{"formula": "SrFe2S4", "sg": "I4/m", "case": "on the lattice of BaFe2S4", "xc": "evGW0@r2SCAN", "computed E_gap [eV]": 3.36}
{"formula": "scandium indium aluminum nitride Sc3InAl2N6", "sg": "No. 164", "case": "lattice parameters set to Sc3GaAl2N6 values", "xc": "vdW-DF-cx", "computed E_gap [eV]": 1.03}
{"formula": "tantalum niobium selenide Ta3NbSe8", "sg": "No. 166", "xc": "HSEsol", "computed E_gap [eV]": 0.00}
{"formula": "Cs2SrZn2SeS3", "sg": "Cm", "xc": "DFT-HSE06", "computed E_gap [eV]": 3.31}
{"formula": "intermetallic LuSc4", "sg": "No. 139", "xc": "PBEsol+U", "computed E_gap [eV]": 0.00}
{"formula": "sodium strontium actinium telluride NaSr2AcTe4", "sg": "No. 10", "xc": "DFT-HSE06", "computed E_gap [eV]": 1.87}
{"formula": "Ta2GaC MAX phase", "sg": "P63/mmc", "case": "+2.4% biaxial strain in the (0001) plane, other dimensions held", "xc": "DFT-PBEsol", "computed E_gap [eV]": 0.00}
{"formula": "Rb4AuI3", "sg": "Cmmm", "xc": "DFT-HSE06", "computed E_gap [eV]": 3.82}
{"formula": "Sb2O5 (antimonic oxide)", "sg": "No. 43", "case": "-1% biaxial strain parallel to (001)", "measured": "Sb2O5 (phase not stated): band gap = 3.0 eV (anodic passive film on the metal)", "xc": "CAM-B3LYP+SOC", "computed E_gap [eV]": 5.80}
{"formula": "cubic perovskite caesium magnesium chloride", "case": "under an applied pressure of 2 GPa", "measured": "CsMgCl3 (P63/mmc) at ambient pressure: band gap = 8.5 eV", "xc": "DD-RSH-CAM", "computed E_gap [eV]": 7.48}
{"formula": "intermetallic Gd3RhZn2", "sg": "No. 123", "xc": "DFT-r2SCAN", "computed E_gap [eV]": 0.00}
{"formula": "WC-type molybdenum monophosphide", "case": "-3% biaxial strain parallel to (11-20)", "measured": "unstrained MoP (P-6m2): band gap = 0 eV (a metal, no gap)", "xc": "DFT-HSE06", "computed E_gap [eV]": 0.00}
{"formula": "intermetallic Ti4Co7Ni", "sg": "No. 10", "case": "under an applied pressure of 10 GPa", "xc": "optB86b-vdW", "computed E_gap [eV]": 0.00}
{"formula": "KLiMgTe2", "sg": "Cm", "xc": "DD-r2SCANH", "computed E_gap [eV]": 3.53}
{"formula": "Cu2SiO3", "sg": "Cmc21", "xc": "GW (G0W0@r2SCAN)", "computed E_gap [eV]": 2.83}
{"formula": "Cu2 Ge1 Si1 Y1", "sg": "No. 107", "xc": "rMS-RPBEl", "computed E_gap [eV]": 0.00}